Simulation summary

Crystal & Space group & Case & Theory & Remark & Result & observed \\
\hline
tetragonal Ba$_{2}$Se$_{6}$SnTi & P4/mmm & - & SevenNet-l3i5 (machine-learned potential) & - & lowest optical phonon frequency at Γ (imaginary shown as negative) -134.6 1/cm & - \\
Hf2VNbN4 & P-6m2 & - & PET-MAD-S 1.6 (machine-learned potential) & - & lowest optical phonon frequency at Γ (imaginary shown as negative) 91.09 1/cm & - \\
rhombohedral Ag$_{4}$In$_{4}$SSe$_{7}$ & R3m & - & SevenNet-l3i5 (machine-learned potential) & - & lowest optical phonon frequency at Γ (imaginary shown as negative) 22.92 1/cm & - \\
orthorhombic CsGe$_{3}$P$_{3}$ & Pmc2$_{1}$ & - & SevenNet-l3i5 (machine-learned potential) & doubtful: it relaxed to a cell whose proportions differ from the given one's by over 8% & lowest optical phonon frequency at Γ (imaginary shown as negative) 25.30 1/cm & - \\
BAlP2 & P-4m2 & - & DFT (PBEsol) & - & lowest optical phonon frequency at Γ (imaginary shown as negative) 178.4 1/cm & - \\
2H-tin disulfide & P$\bar{3}$m1 & uniaxial [1$\bar{1}$00] strain of -3.6% & PBE+D3(BJ) & - & lowest optical phonon frequency at Γ (imaginary shown as negative) 195.7 1/cm; mean clamped-ion dielectric constant 7.997 & unstrained SnS2 (P-3m1): electronic permittivity 5.7 (along c) \\
MgZnSn2O6 & Cm & - & MACE-MPA-0+D3(BJ) (machine-learned potential) & - & lowest optical phonon frequency at Γ (imaginary shown as negative) 93.14 1/cm & - \\
TaPt2Si3 & Pmc21 & - & PET-OMat-S (machine-learned potential) & - & lowest optical phonon frequency at Γ (imaginary shown as negative) 39.93 1/cm & - \\
rhombohedral AlP$_{2}$Sb & R3m & - & DFT (PBE) & - & lowest optical phonon frequency at Γ (imaginary shown as negative) 55.99 1/cm & - \\
trigonal Cd$_{2}$SSe & P3m1 & under biaxial strain of -4.5% in the (0001) plane & DFT (PBE) & - & lowest optical phonon frequency at Γ (imaginary shown as negative) 32.49 1/cm & - \\
monoclinic Cd$_{2}$Mg$_{2}$SeTe$_{3}$ & C2 & - & DFT (PBEsol) & - & lowest optical phonon frequency at Γ (imaginary shown as negative) 41.40 1/cm; mean clamped-ion dielectric constant 6.740; direction-averaged n(0) 2.596 & - \\
rutile tin dioxide & P4$_{2}$/mnm & uniaxial [001] strain of +3% & SevenNet-0 (machine-learned potential) & - & lowest optical phonon frequency at Γ (imaginary shown as negative) 116.8 1/cm & - \\